rev-vdW-DF2 run on Ce3Pd3Bi4 [I-43d] finished: net magnetization = 0.00 μB per atom
HSE06+D3 run on TlPbI3 [Cmcm] finished: V/N = 39.4 Å^3/atom; vs experiment: volume = 40.81 Å³/atom (diffraction)
PBE+D3 run on V2GeC MAX phase finished: net magnetization = 0.00 μB per atom
HSE06+D3 run on rhombohedral Sb [R-3m] finished: calculated energy band gap = 0.00 eV; vs experiment: Sb (amorphous): band gap = 0.1 eV
revPBE run on perovskite EuMnO3 finished: net magnetization = 0.60 μB per atom
PBE0 run on MgTe2O5 [Pbcn] finished: calculated energy band gap = 4.11 eV
B3LYP run on GdPd3 [Pm-3m] finished: net magnetization = 1.77 μB per atom; vs experiment: saturation moment per atom = 1.75 μB (cubic AuCu3 type, 1.8 K, isothermal magnetisation)
DFT (PBEsol) run on rock-salt EuO finished: ΔH_f = -2.94 eV per atom; vs experiment: formation enthalpy = -592 kJ/mol (298 K)
r2SCAN0 run on LiGaO2 [Pna21] finished: ΔH_f = -2.27 eV per atom
HSE06 hybrid DFT run on chalcopyrite CuFeS2 (remark: in its own antiferromagnetic order) finished: net magnetization = 0.00 μB per atom
PET-MAD (a learned potential that was trained on r2SCAN), at its own relaxed structure and not DFT's run on gamma-InSe [R3m] finished: ΔH_f = -0.68 eV per atom; vs experiment: formation enthalpy = -118 kJ/mol (at 298 K)
r2SCAN+D4 run on L12 FeNi3 [Pm-3m] finished: net magnetization = 1.32 μB per atom; vs experiment: saturation moment per atom = 1.2 μB (Cu3Au type, ordered, approximate)
r2SCAN+rVV10 run on ScF3 [Pm-3m] finished: energy of cohesion = 5.99 eV per atom; vs experiment: cohesive energy = 5.86 eV per atom (heats of formation)
r2SCAN0 run on LiF [Fm-3m] finished: Θ_D = 779 K; vs experiment: Debye temperature = 735 K (cubic)
HSE06+D3 run on δ3-MoN finished: length of lattice vector a = 5.634 angstrom, c lattice constant = 5.568 angstrom; vs experiment: a = 5.725, c = 5.608 Å (hexagonal, N superlattice)
HSEsol run on cubic SiP2O7 [Pa-3] finished: ΔH_f = -2.50 eV per atom
DFT (PBEsol) run on Li2GeO3 [Cmc21], on the r2SCAN structure (remark: on the structure from r²SCAN) finished: ε_inf = 3.05
MS2 run on famatinite-type Cu3SbSe4 finished: V/N = 22.4 Å^3/atom; vs experiment: volume = 22.59 Å³/atom (diffraction)
rVV10 run on Ni2NbSn [Fm-3m] finished: V/N = 15.2 Å^3/atom; vs experiment: volume = 14.58 Å³/atom (diffraction)
r2SCAN0 run on tetragonal CaWO4, r²SCAN-relaxed geometry finished: calculated minimum direct band gap = 6.78 eV
HSEsol run on A15 Nb3Ir finished: V/N = 16.6 Å^3/atom; vs experiment: volume = 16.92 Å³/atom (diffraction)
r2SCAN0 run on Y3Ga5O12 [Ia-3d] finished: calculated energy band gap = 6.67 eV; vs experiment: optical gap = 5.93 eV (8 K, host exciton peak)
r2SCAN+D3 run on Bi2Fe4O9 [Pbam] (remark: D3 may have made this false) finished: ΔH_f = -1.58 eV per atom
vdW-DF3-opt2 run on KPb2Cl5 [P21/c] (remark: it relaxed far from the starting structure) finished: ΔH_f = -1.57 eV per atom
BLYP run on Eu2W3O12 [C2/c] finished: ΔH_f = -2.62 eV per atom
rev-vdW-DF2 run on Ba3GeS5 [Pnma] finished: length of lattice vector a = 11.965 angstrom, b = 9.564 angstrom, c lattice constant = 8.592 angstrom; vs experiment: a = 12.053, b = 9.55, c = 8.598 Å (296 K, diffraction, on the paper's own axes)
vdW-DF-cx run on spinel ZnGa2O4 (remark: without LO-TO splitting) finished: highest Γ-point phonon frequency = 682 cm^-1; vs experiment: highest zone-centre phonon = 714 cm⁻¹ (Raman)
RPBE run on rock-salt CaSe [Fm-3m] finished: length of lattice vector a = 6.040 angstrom; vs experiment: a = 5.924 Å (rock salt)
revPBE+D3 run on sursassite (Mn2Al3Si3O11(OH)3) (remark: D3 may have made this false) finished: calculated minimum direct band gap = 2.65 eV
DFT (PBE) run on K2Mo3O10 [C2/c] (remark: of the electrons alone, at long wavelengths) finished: refractive index (RI) = 1.76, optical anisotropy Δn = 0.102
r2SCAN+rVV10 run on Tl2Hg3S4 [C2/c] finished: V/N = 25.4 Å^3/atom; vs experiment: volume = 25.07 Å³/atom (293 K, diffraction)
BLYP run on FeSi2 [Cmce] finished: spin magnetic moment of Fe = 0.00 μB